Simulation summary

B2 TiCo (space group Pm-3m) / r²SCAN+rVV10 / energy of formation: -0.41 eV per atom [observed: formation enthalpy = -82.6 kJ/mol (298 K, direct synthesis calorimetry)]
ilmenite-type ZnGeO3 (space group R-3) / PBEsol with ACBN0's U's / calculated band gap by ACBN0: 4.33 eV
triclinic Ba7PbAs16S32 (space group P1, no. 1) / HSEsol / calculated band gap with spin-orbit coupling: 2.54 eV / density: 3.85 g/cm³ / energy above competing phases: 54 meV/atom
monoclinic Cd24Zn7CoO32 (space group Cm, no. 8) / r2SCAN / shear modulus: 20 GPa / Young's modulus: 58 GPa